Simulation summary

Task: estimate the MVS result for a (112̄0) slab of cesium indium bismuth hydride (CsInBiH) (P3m1, #156) (d_slab = 4.8 Å).
Answer: ionisation energy 4.03 eV

Q: What does hybrid DFT (HSE06) give for a (100) slab of indium aluminum antimonide (In₂AlSb₃) (Pmmn, #59) (d_slab = 12.5 Å)?
A: The computed electronic band gap is 0.00 eV.

Task: estimate the DFT (PBEsol) result for cadmium manganese niobium oxide (Cd₂MnNbO₆) (C2, #5) (remark: not the ground state).
Answer: bulk elastic modulus 154 GPa

Task: estimate the SevenNet-l3i5 (machine-learned potential) result for a neutral Mg vacancy (next to 4 Ca and 4 La) in Ca3Mg4La (P4/mmm) (32-atom cell, from the pure elements).
Answer: defect formation enthalpy ΔH_f 0.60 eV

Task: estimate the DFT (PBEsol) result for Hf₂RhAu₃ intermetallic (P4mm, #99).
Answer: average DOS within approximately ±0.2 eV of the Fermi level 0.459 states/eV per atom

Task: estimate the DD-RSH-CAM result for CaAu2O4 (I41/a).
Answer: computed widest gap in the density of states around E_F 4.409 eV and computed occupied-unoccupied gap 4.409 eV

Q: What does SG4 give for a neutral In-on-Sb antisite (site 3 of 4) in In5AsSb4 (Cm) (30-atom cell, from the pure elements) (remark: doubtful: it includes the strain energy of another functional's geometry)?
A: The defect formation enthalpy ΔH_f is 1.37 eV.

Q: What does DFT (r2SCAN) give for the (110) surface of Ta2MnFe (P4/mmm) (6.4 Å film)?
A: The work function is 4.65 eV.

Q: What does DFT (PBEsol) give for copper germanide (I4/mmm, #139)?
A: The computed electronic band gap is 0.00 eV.

Q: What does DFT (r2SCAN) give for BaRhIrSn₂ intermetallic (F222, #22)?
A: The V/N is 24.2 Å3/atom.

Q: What does r2SCAN-L give for a Teᵢ⁰ center in SnGe₅Te₆ (Cm, #8) (pure-element reservoirs, 36-atom supercell) (remark: doubtful: it includes the strain energy of another functional's geometry)?
A: The defect formation enthalpy ΔH_f is 2.52 eV.

Task: estimate the hybrid DFT (HSE06) result for the (11-20) surface of Ti3VC2Sb2 (P3m1) (4.8 Å film).
Answer: work function 4.13 eV

Q: What does DFT (LDA) give for the (11-20) surface of BeHfSi (P63/mmc) (3.7 Å film) (remark: doubtful: it includes the strain energy of another functional's geometry)?
A: The specific surface energy is 2.49 J/m2.

Task: estimate the DFT (r2SCAN) result for a Li_Zn center (site 6 of 6) in Zn₃S₂Se (Pm, #6) (substituted fraction x = 1/12).
Answer: computed widest gap in the density of states around E_F 2.434 eV and computed occupied-unoccupied gap 0.000 eV

Q: What does r2SCAN+rVV10 give for NbMo₄ intermetallic (I4/m, #87)?
A: The average DOS within approximately ±0.2 eV of the Fermi level is 0.494 states/eV per atom.

Task: estimate the DFT (r2SCAN) result for a S_I center in CsH₂I (Pmmn, #59) (substituted fraction x = 1/8).
Answer: energy of substitution 2.59 eV

Q: What does DFT (r2SCAN) give for a (101̄0)-oriented hexagonal Laves phase TaV₂ surface (d_slab = 8.7 Å)?
A: The average distance from each atom to its closest neighbor is 2.570 Å, the film thickness (nucleus to nucleus) is 7.367 Å and the shortest interatomic distance is 2.281 Å.

Q: What does DFT (LDA) give for barium scandium bismuth oxide (Ba₃ScBi₂O₉) (P3̄m1, #164)?
A: The average DOS within approximately ±0.4 eV of the Fermi level is 0.108 states/eV per atom.

Q: What does DFT (PBEsol) give for NbSe4 (P4/mcc)?
A: The average DOS within approximately ±0.2 eV of the Fermi level is 0.266 states/eV per atom.

Q: What does hybrid DFT (HSE06) give for a Hf_Ti center (site 1 of 2) in titanium vanadium chromium carbide (Ti₃V₂CrC₆) (C2/m, #12) (substituted fraction x = 1/6) (remark: doubtful: the cell isn't fully relaxed)?
A: The average DOS within approximately ±0.4 eV of the Fermi level is 0.170 states/eV per atom, the spin polarization around the Fermi energy is -21.30 %, the total spin magnetic moment of the cell is 4.778 μ_B and the maximum site-projected spin moment is 2.273 μ_B.

Task: estimate the rVV10 result for TiMn2S6 (C2/m).
Answer: V/N 19.0 Å3/atom

Q: What does DFT (LDA) give for Mo substituting for Nb in NbVF6 (Fm-3m) (1 in 4) (remark: not the ground state; doubtful)?
A: The average DOS within approximately ±0.4 eV of the Fermi level is 0.692 states/eV per atom, the spin polarization around the Fermi energy is -2.36 %, the total spin magnetic moment of the cell is 6.96 μ_B and the maximum site-projected spin moment is 2.100 μ_B.

Task: estimate the PET-OMat-S (machine-learned potential) result for a Cl_Se center in KBiSeTe (R3m, #160) (substituted fraction x = 1/7).
Answer: energy of substitution -1.07 eV

Q: What does DSH give for Mn substituting for Fe in Cs4KLiFe2F12 (R-3m) (1 in 4) (remark: doubtful)?
A: The computed widest gap in the density of states around E_F is 8.914 eV.

Task: estimate the DFT (r2SCAN) result for a V_O⁰ center in LuScB₂O₆ (R3̄, #148) (40-atom supercell).
Answer: average outward breathing displacement of the defect's nearest neighbours -0.170 Å and largest displacement magnitude among host-lattice atoms 0.172 Å

Task: estimate the BLYP result for the (100) surface of Co2PdNi (I-4m2) (5.4 Å film).
Answer: net magnetization 1.20 μB/atom

Task: estimate the DFT (r2SCAN) result for a (110) slab of gold tin antimonide (Au₃Sn₂Sb) (C2/c, #15) (d_slab = 13.1 Å).
Answer: work function 4.45 eV

Q: What does hybrid DFT (HSE06) give for a B_Ge center in alpha-PbO2-type germanium dioxide (substituted fraction x = 1/8) (remark: doubtful: it includes the strain energy of another functional's geometry)?
A: The energy of substitution is 2.44 eV.

Task: estimate the hybrid DFT (HSE06) result for a (010) slab of strontium lanthanum iridium germanide (SrLaIr₂Ge₄) (Amm2, #38) (d_slab = 4.4 Å).
Answer: average DOS within approximately ±0.2 eV of the Fermi level 0.433 states/eV per atom

Task: estimate the DFT (PBEsol) result for the (100) surface of KH2NiPO5 (Pmn21) (5.5 Å film).
Answer: maximum site-projected spin moment 1.502 μ_B

Task: estimate the mTASK result for scheelite-type scandium vanadate.
Answer: computed lowest direct band-gap energy E_dir 3.488 eV
As measured, ScVO4 (I41/amd) has an optical gap of 3.49 eV (77 K, lowest band of the luminescence excitation spectrum).

Q: What does hybrid DFT (HSE06) give for a Si_P center in calcium silver phosphide (CaAg₄P₂) (Cmmm, #65) (8.33% Si substitution)?
A: The average DOS within approximately ±0.4 eV of the Fermi level is 0.194 states/eV per atom.